DFT results

RuNiGe2 in Pmn2_1, (010) surface plane, slab thickness = 17.0 Å
functional: DFT (PBEsol)
remark: doubtful: it includes the strain energy of another functional's geometry
γ_surf: 2.57 J/m2

A15 Ti3Ir, Pt_Ir, 1 in every 8 substituted
functional: DFT (LDA)
average DOS within approximately ±0.4 eV of the Fermi level: 1.315 states/eV per atom

B2 ScAg in Pm-3m
functional: DFT (PBEsol)
average DOS within approximately ±0.2 eV of the Fermi level: 0.833 states/eV per atom
mean Fermi velocity ⟨vF⟩: 4.472 10⁵ m/s

ZrI2 in Pmn2_1, 2D sheet, 1L
functional: r2SCAN+rVV10
computed energy gap: 0.54 eV
observed: bulk ZrI2 (β (WTe2 type), Pmn21): band gap = 0.1 eV (approximate, electrical)

In2SeS in P-6m2, As_S, 1 in every 8 substituted
functional: HSEsol
remark: doubtful: the moment doesn't fit the electron count, so bands are partly filled on this k-mesh
computed width of the largest electronic gap close to EF: 0.820 eV
computed E_gap (HOMO-LUMO): 0.000 eV
net spin magnetic moment per cell: 0.500 Bohr magnetons
maximum local spin moment: 0.123 Bohr magnetons

Ge3C in P-4m2, P_C, 1 in every 8 substituted
functional: GFN1-xTB (tight binding)
average DOS within approximately ±0.4 eV of the Fermi level: 0.137 states/eV per atom

1T-HfS2 in P-3m1, 2D sheet, 1L
functional: PBE+D3(BJ)
VBM depth below vacuum: 6.33 eV

CsBr in I4/mmm, neutral H_i, biaxially strained by -1.5% in the (001) plane, cell of 32 atoms
functional: DFT (PBE)
largest host-atom relaxation distance: 0.021 Å

Ca6SnGeO2 in Fm-3m, Sb_Ge, 1 in every 4 substituted
functional: DFT (PBEsol)
remark: doubtful
net spin magnetic moment per cell: 0.223 Bohr magnetons
maximum local spin moment: 0.004 Bohr magnetons

Al2CS in R3m, (11-20) surface, 10.4 Å film
functional: DFT (LDA)
VBM depth below vacuum: 4.79 eV

NbWC2 in P4/mmm, (110) surface, 6.6 Å film
functional: DFT (PBE)
average DOS within approximately ±0.2 eV of the Fermi level: 0.582 states/eV per atom

CuPt-ordered Ga2AsSb in R3m
functional: DFT (r2SCAN)
remark: doubtful
average DOS within approximately ±0.2 eV of the Fermi level: 0.010 states/eV per atom

YSc2N3 in I4/mmm, (110) surface, 9.3 Å film
functional: hybrid DFT (HSE06)
VBM depth below vacuum: 3.67 eV

WGeSi in I4mm, (110) surface plane, slab thickness = 6.9 Å
functional: DFT (PBE)
work function: 4.33 eV

RuCoAl2 in P21
functional: PET-OMat-S (machine-learned potential)
bulk modulus B: 172 GPa

MgNiF4 in Cmmm
functional: DFT (PBEsol)
computed energy gap: 1.33 eV

K2PdCl6 in Fm-3m, S_Cl, dopant: S, 16.7%
functional: AM05
net spin magnetic moment per cell: 1 Bohr magnetons
maximum local spin moment: 0.822 Bohr magnetons

MgHg2S2Se in P3m1, (11-20) surface plane, slab thickness = 6.3 Å
functional: DFT (PBEsol)
VBM depth below vacuum: 5.63 eV

HfZrTi4N6 in P-1, neutral Ti vacancy (site 1 of 2), 24-atom cell
functional: DFT (PBEsol)
remark: doubtful: it relaxed to a cell whose proportions differ from the given one's by over 8%
average DOS within approximately ±0.4 eV of the Fermi level: 0.334 states/eV per atom

In2Al2As3Sb in Amm2
functional: DFT (LDA)
isotropic shear modulus μ (Hill approximation): 30.24 GPa
Hill-averaged Young's modulus: 77.95 GPa
highest Gamma-point phonon wavenumber of the calculated cell: 344.0 1/cm
Poisson's ratio (Voigt–Reuss–Hill average): 0.289
HV (empirical estimate): 4.566 GPa
longitudinal sound speed in the polycrystalline material: 4.529 km s⁻¹

IrMoO5 in Amm2, (010) surface plane, slab thickness = 7.9 Å
functional: DFT (PBE)
average nearest-neighbor distance: 1.877 Å
distance between the top and bottom atomic planes of the slab: 7.463 Å
shortest interatomic distance d_min: 1.779 Å

Sb4Se3Te3 in C2/m
functional: PBE+D3(BJ)
computed minimum direct energy gap: 0.225 eV

WMoRu6 in P-6m2
functional: DFT (PBEsol)
length of lattice vector a: 5.440 Å
unit-cell parameter c: 4.318 Å

InAlAsP in P3m1, neutral P_i, 36 atoms/cell
functional: DFT (PBE)
remark: doubtful
net spin magnetic moment per cell: 0.499 Bohr magnetons
maximum local spin moment: 0.095 Bohr magnetons

HfSn2Te3Se3, 2D sheet
functional: DFT (r2SCAN)
remark: doubtful: it includes the strain energy of another functional's geometry
mixing energy relative to isostructural HfSn2Se6 and HfSn2Te6 sheets: 3.638 meV per atom

Bi-I
functional: r2SCAN+rVV10
volume: 35.6 Å³/atom
observed: volume = 35.07 Å³/atom (78 K, diffraction)

Sn3SSe5, neutral v_Se (site 2 of 5) in a sheet, 27 atoms/cell
functional: DFT (PBE)
remark: doubtful
VBM depth below vacuum: 4.80 eV

In4GaAlN6 in P3m1, S substituting for N (site 4 of 6), 1 in 18
functional: DFT (r2SCAN)
remark: doubtful: it includes the strain energy of another functional's geometry
substitutional energy: 0.78 eV

tetragonal TlInTe2, (100) surface plane, slab thickness = 12.6 Å
functional: DFT (r2SCAN)
average nearest-neighbor distance: 3.011 Å
distance between the top and bottom atomic planes of the slab: 11.71 Å
shortest interatomic distance d_min: 2.805 Å

TiO2(B) in C2/m, (100) surface, 5.8 Å film
functional: DFT (LDA)
conduction band minimum below the vacuum level: 4.93 eV
observed: TiO2 (rutile, P42/mnm): electron affinity = 3.9 eV (approximate)

CuGaSSe in P3m1, As substituting for S, 11.1% As
functional: r2SCAN+D3(BJ)
average DOS within approximately ±0.4 eV of the Fermi level: 0.168 states/eV per atom

Li7ZnSi4 in R3m, dopants close together
functional: DFT (r2SCAN)
remark: doubtful
defect pairing energy (negative when pairing is favourable): -0.128 eV